Computed values

[DFT-LDA] BiGaTeO₆ (112̄0) (P312, trigonal), 10.4 Å film (remark: doubtful: it includes the strain energy of another functional's geometry): surface energy = 1.34 J/m2
[r2SCAN meta-GGA] BaSr₂Mg₂In₂ (112̄0) (R3̄m, rhombohedral), 7.8 Å film: density of states within about 0.2 eV of the Fermi level = 1.047 states/eV per atom
[r2SCAN meta-GGA] Mg₅YAg₆ (P2/m, monoclinic), In replacing Mg (site 1 of 3), 20% In: density of states within about 0.4 eV of the Fermi level = 0.262 states/eV per atom
[HSE06 hybrid DFT] MnFe₂Ni₃ (010) (Amm2, orthorhombic), 5.2 Å film: work function = 4.22 eV
[MS-PBEl] Ca₄AuAgN₂ (Amm2, orthorhombic) (remark: doubtful: it includes the strain energy of another functional's geometry): formation energy = -0.62 eV/atom
[GGA-PBEsol] Ir3S2 (R32): volume = 15.7 Å³/atom
[GGA-PBEsol] wolframite InTaO₄ (P2/c, monoclinic), Lu replacing Ta, 1 in 4: substitution energy = 4.07 eV
[r2SCAN meta-GGA] L12 MnPt₃ (Pm3̄m, cubic), Nb replacing Pt, 1 in 24: density of states within about 0.4 eV of the Fermi level = 0.581 states/eV per atom, spin polarisation near the Fermi level = 9.37 %, largest spin moment on one atom = 4.147 μB
[MS1] Pb₅SSe₂Te₂ (Immm, orthorhombic), neutral Se on the Pb site (next to 2 S and 4 Te), 30-atom cell, from the pure elements (remark: doubtful: it includes the strain energy of another functional's geometry): formation energy = 1.41 eV
[HSEsol] TaW₃Se₇Te (P3m1, trigonal): density of states within about 0.4 eV of the Fermi level = 0.206 states/eV per atom
[PET-OMat-S+D3(BJ) (machine-learned potential)] BSF (Amm2), neutral S interstitial, 24-atom cell, from the pure elements (remark: doubtful): formation energy = 0.74 eV
[GGA-PBEsol] Co2FeSi (Fm-3m), Pb substituting for Fe, 1 in 8: density of states within about 0.4 eV of the Fermi level = 1.007 states/eV per atom, net spin moment of the cell = 38.78 μB, largest spin moment on one atom = 2.737 μB
[r2SCAN+SOC] Ta₂Nb₁₀Sn₃As (Pmmm, orthorhombic), Sb replacing Sn (next to 12 Nb), 1 in 6: density of states within about 0.4 eV of the Fermi level = 0.890 states/eV per atom
[rev-vdW-DF2] HfS₂Cl₂ (C2/m, monoclinic), sheet, 1 layer: electron affinity = 4.44 eV
[GGA-PBEsol] TlCdSb, (010) film, about 10 Å thick, with In for the outermost Tl: electron affinity = 4.01 eV
[vdW-DF-C09] ZnSnPSb (010) (Cc, monoclinic), 8.4 Å film: electron affinity = 4.32 eV
[PET-MAD-S 1.6 (machine-learned potential)] CuSbSF₂ (Cmcm, orthorhombic): formation energy = -1.34 eV/atom
[GGA-PBEsol] In₂TeS (Pmn2₁, orthorhombic), neutral S on the In site (next to 1 In, 1 S and 2 Te), 32-atom cell, from the pure elements: formation energy = 1.73 eV
[HISS] CoTeO₃ (001) (Pnma, orthorhombic), 5.3 Å film (remark: not the ground state): electron affinity = 2.40 eV
[DSH] Sn₃O₄ (P2₁/c, monoclinic): theoretical widest gap near the Fermi level = 2.844 eV, theoretical gap between filled and empty levels = 2.844 eV; vs measured: Sn3O4 (P21/c): band gap = 2.61 eV (nanostructure, diffuse reflectance)
[GGA-PBEsol] CdSnAsSb (R3m, rhombohedral): elastic constant C33 = 73.26 GPa, elastic constant C44 = 12.20 GPa, Poisson's ratio (Hill average) = 0.334, longitudinal speed of sound in a polycrystal = 3.433 km/s, transverse speed of sound in a polycrystal = 1.714 km/s, elastic Debye temperature = 182.4 K
[HISS] BaSr4Ca8 (C2/m), (110) surface, 15.5 Å film: density of states within about 0.2 eV of the Fermi level = 0.955 states/eV per atom
[r2SCAN meta-GGA] InGa₅Sb₆ (P2, monoclinic), Sn replacing Sb (next to 3 Ga and 1 In), 1 in 12 (remark: doubtful): substitution energy = 0.71 eV
[evGW0@PBEsol] rock-salt KBr (Fm-3m): theoretical smallest direct gap = 7.015 eV, median energy of the optical transitions = 11.94 eV; vs measured: band gap = 7.5 eV